r2SCAN run on hexagonal hafnium zirconium aluminum antimonide (Hf3Zr3AlSb2) (space group P-62m) finished: plasma energy ħω_p = 2.12 eV, rms band velocity at the Fermi level = 3.80 ×10⁵ m/s, interconnect figure of merit ρλ = 42.4 ×10⁻¹⁶ Ω m², ωp,min = 1.47 eV, largest principal plasma frequency = 3.02 eV, best-axis ρλ = 21.1 ×10⁻¹⁶ Ω m²
r2SCAN run on rhombohedral intermetallic Ba3Pt8Cu (space group R3m) finished: width of the photon-energy range with hyperbolic dispersion = 0.00 eV, mean ε2 over 800–2500 nm (interband only, no Drude term) = 25
r2SCAN run on rhombohedral sodium indium tin oxide (Na3In3SnO8) (space group R-3m) finished: ΔEf = -1.87 eV atom⁻¹
r2SCAN shifted to the HSE06 gap run on monoclinic samarium rhenium oxide (Sm3ReO8) (space group P21/c) (remark: 4f levels left out) finished: direct absorption edge (α = 1 μm⁻¹) = 3.12 eV, calculated energy difference ΔE (absorption onset minus band gap) = 0.07 eV, direct absorption edge (α = 10 μm⁻¹) = 3.38 eV, direct contribution to the absorption coefficient at 589 nm = 0.00 per μm, ideal PCE at 0.5 μm absorber thickness (direct transitions only) = 3.2 %
r2SCAN run on Ag5ZnGa2 (space group Immm) finished: shortest Ag–Ga distance = 2.64 angstrom, shortest Ag–Zn distance = 2.68 angstrom
r2SCAN run on suanite (B2Mg2O5) finished: volume = 9.5 Å^3/atom [expt.: volume = 9.51 Å³/atom (293 K, diffraction)]
r2SCAN run on La2Ag2As3 (space group C2/m) finished: electron m* at 6° relative to the a–b plane normal = 0.14 m_0, conduction-band effective mass along b = 0.63 m_0, electron effective mass at 6° from the a axis = 1.2 m_0
r2SCAN run on monoclinic intermetallic Ca3Zn4In2 (space group C2/m) finished: mean atoms-in-molecules (AIM) charge on Ca = 1.36 e, mean atoms-in-molecules (AIM) charge on Zn = -0.61 e, mean atoms-in-molecules (AIM) charge on In = -0.82 e
HSE06 run on monoclinic sodium tin arsenide (Na5SnAs3) (space group P21/c) finished: calculated energy band gap = 1.13 eV
r2SCAN+rVV10 run on monoclinic HSe2Te (space group C2/m) finished: main component Vzz of the EFG tensor at H = 1.63 ×10²¹ V/m², quadrupole asymmetry parameter for hydrogen = 0.07, H quadrupolar coupling constant CQ (absolute value) = 0.113 MHz, highest zero-field quadrupole resonance frequency of the H nuclei = 0.086 MHz, main component Vzz of the EFG tensor at Te = 28.1 ×10²¹ V/m², quadrupole asymmetry parameter for tellurium = 0.39
r2SCAN+rVV10 run on orthorhombic C12H8N2O6S (space group Pmn21) finished: number of electrons in occupied 2p states per C atom = 2.9, band center ε_2p − E_VBM of occupied C states = -4.14 eV, number of electrons in occupied 1s states per H atom = 0.7, band center ε_1s − E_VBM of occupied H states = -5.13 eV, number of electrons in occupied 2p states per O atom = 4.5, band center ε_2p − E_VBM of occupied O states = -2.63 eV
r2SCAN run on trigonal cesium thallium iridium fluoride (CsTlIrF6) (space group P312) finished: CBM effective mass = 27.00 m_0
r2SCAN run on tetragonal zirconium bismuth antimonide (Zr4Bi2Sb) (space group I-42d) finished: plasma energy ħω_p = 2.20 eV, rms band velocity at the Fermi level = 2.74 ×10⁵ m/s, interconnect figure of merit ρλ = 29.4 ×10⁻¹⁶ Ω m², ωp,min = 2.05 eV, largest principal plasma frequency = 2.49 eV, best-axis ρλ = 23.5 ×10⁻¹⁶ Ω m²
r2SCAN+rVV10 run on tetragonal Cl5Fr2P (space group I4mm) finished: effective mass of holes in the a–b plane = 2.0 m_0
r2SCAN+U run on SrLaTi2O6 (space group I-42m) finished: number of electrons in occupied 2p states per O atom = 5.0, oxygen 2p band centre (filled states only, Fermi level at zero) = -5.60 eV
r2SCAN run on TiTaZn (space group Cmme) finished: Re(ε) at 633 nm = -0.81, imaginary part of the dielectric function at 633 nm = 18
r2SCAN+rVV10 shifted to the HSE06 gap run on trigonal cerium scandium iodide (CeScI6) (space group P-31m) finished: calculated energy difference ΔE (absorption onset minus band gap) = 0.00 eV, direct absorption edge (α = 10 μm⁻¹) = 4.03 eV, direct contribution to the absorption coefficient at 589 nm = 0.00 per μm, ideal PCE at 0.5 μm absorber thickness (direct transitions only) = 5.0 %
r2SCAN+U run on Ca5Co2Sc2O12 (space group C2) finished: main component Vzz of the EFG tensor at Co = 12.9 ×10²¹ V/m², quadrupole asymmetry parameter for cobalt = 0.96, Co quadrupolar coupling constant CQ (absolute value) = 131 MHz, highest zero-field quadrupole resonance frequency of the Co nuclei = 25.3 MHz
r2SCAN run on orthorhombic intermetallic Sc2MgZn8 (space group Immm) finished: imaginary part of the interband dielectric function at 0.5 eV = 92, imaginary part of the interband dielectric function at 0.75 eV = 62, imaginary part of the interband dielectric function at 1 eV = 45, imaginary part of the interband dielectric function at 1.25 eV = 36, imaginary part of the interband dielectric function at 1.5 eV = 37, imaginary part of the interband dielectric function at 2 eV = 22
r2SCAN run on orthorhombic sodium copper hafnium sulfide (NaCuHfS3) (space group Cmcm) finished: me*[100] = 0.26 m_0, conduction-band effective mass along b = 2.7 m_0, electron effective mass along [001] = 3.3 m_0
r2SCAN run on orthorhombic yttrium cobalt selenide (Y7Co2Se2) (space group Imm2) finished: ΔEf = -0.76 eV atom⁻¹
r2SCAN run on hexagonal intermetallic BaAuGa (space group P-6m2) finished: absorption cross section per unit volume of a small sphere in water from 400 to 700 nm = 38 μm²/μm³, absorption cross section per unit volume of a small sphere in water from 700 to 1350 nm = 7.1 μm²/μm³
r2SCAN run on rhombohedral intermetallic CaPdCuZn (space group R3m) finished: ħω_p (intraband, unscreened) = 6.40 eV, smallest eigenvalue of the unscreened plasma frequency tensor = 4.69 eV, lowest plasmon frequency = 7.07 eV, −ε′/ε″ (633 nm) = 1.5, αs (opaque sample) = 28 %, T_vis of a 10 nm film = 52 %
r2SCAN run on monoclinic intermetallic CoNiSn6 (space group C2/m) finished: number of electrons in occupied 5p states per Sn atom = 2.6, tin 5p band centre (filled states only, Fermi level at zero) = -3.64 eV